Calculated properties

Crystal	Space group	System	Theory	Remark	Result	lab value
CdNi2Br6	-	sheet, -1% uniaxial strain in its plane, at right angles to a shortest lattice vector	LDA	-	largest spin moment on one atom 1.310 μB; energy relative to the unstrained cell 0.512 meV/atom; uniaxial stress, positive in tension -0.423 N/m	-
Cr2Cu3LiF12	Cmmm	-	PBE+U	-	largest spin moment on one atom 2.940 μB	-
MnSrSbF	P4/nmm	+1.5% (001) biaxial strain, out-of-plane dimension fixed	PBEsol	-	largest spin moment on one atom 3.580 μB; energy relative to the unstrained cell 3.137 meV/atom; mean in-plane stress, positive in tension 1.754 GPa	-
Sb2Mn2O7	Fd-3m	-	HSE03	not the ground state	largest spin moment on one atom 2.645 μB	-
westerveldite (iron arsenide)	-	-1.6% (001) biaxial strain	PBEsol	-	largest spin moment on one atom 0.833 μB; mean in-plane stress, positive in tension -5.242 GPa	unstrained FeAs (MnP type, Pnma): ordered moment 0.5 μB (for Fe, double helix magnetic order)
LiCr4Mn3O12	Im-3	-	PBE+U	-	largest spin moment on one atom 3.940 μB	-
MgNiTi2O6	R3	+2% biaxial strain in the (0001) plane, other dimensions held	HSE06	-	largest spin moment on one atom 1.718 μB	-
Zr6Co6Ni17	Fm-3m	-	PBE	-	largest spin moment on one atom 1.150 μB	-
EuAg5	P6/mmm	-	PBE	-	largest spin moment on one atom 6.609 μB	-
Ni2MnCl6	-	atomically thin sheet	PBEsol+U	-	largest spin moment on one atom 4.575 μB	-
nickel fluoride	-	atomically thin sheet	PBE	-	largest spin moment on one atom 1.700 μB	-
MgGeFe4O8	F-43m	ferromagnetic	HSE06	-	largest spin moment on one atom 3.980 μB	-
silver chromium disulfide	R3m	-1.5% strain applied along the [1-100] axis	PBE	-	largest spin moment on one atom 3.206 μB	AgCrS2 (R3m): ordered moment 2.66 μB (for Cr, at 1.5 K, by neutron diffraction, on a powder)
scandium chromite	R3c	-	PBE	-	largest spin moment on one atom 2.385 μB	ScCrO3 (Pnma): ordered moment 2.7 μB (for Cr, at 1.5 K, by neutron diffraction, on a powder)
Mn3Ba2As2O2	I4/mmm	-	HSEsol	not the ground state	largest spin moment on one atom 3.516 μB	-
FeAg4F7	F-43m	-	PBE+U	-	largest spin moment on one atom 4.400 μB	-
VTiO4	-	atomically thin sheet, -0.8% equibiaxial in-plane strain	LDA+U	-	largest spin moment on one atom 0.965 μB	-
FeMn3SiO7	P63	-	PBE+U	-	largest spin moment on one atom 4.500 μB	-
TiCoBi	F-43m	on the lattice of ZrCoBi	rSCAN	-	largest spin moment on one atom 0.251 μB	-
Al3Co5O9F	Pm	-	r2SCAN	-	largest spin moment on one atom 2.700 μB	-
V2Mn2CaO7	Cmc21	-	r2SCAN	-	largest spin moment on one atom 4.440 μB	-
AgCrHfS4	P2/m	+1.6% uniaxial strain along [100], other dimensions held	HSE03	-	largest spin moment on one atom 3.060 μB	-
CeLaBr6	P-6	+1.5% strain applied along the [0001] axis	PBE	-	largest spin moment on one atom 0.994 μB; uniaxial stress, positive in tension 0.335 GPa	-
VWSeTe3	P3m1	-1.2% (0001) biaxial strain	r2SCAN	-	largest spin moment on one atom 1.129 μB	-